{"compound": "monoclinic SiBr4", "space_group": "P2_1/c, no. 14", "system": "-0.75% uniaxial strain along [001]", "method": "r2SCAN+D3(BJ)", "V/N [Å³/atom]": 33.3, "observed": "unstrained SiBr4 (P21/c): volume 33.91 Å³/atom (147 K, diffraction)"}
{"compound": "cubic ordered Sc0.75In0.25N", "space_group": "Pm-3m, no. 221", "method": "PET-MAD-S 1.6 (machine-learned potential)", "V/N [Å³/atom]": 11.7}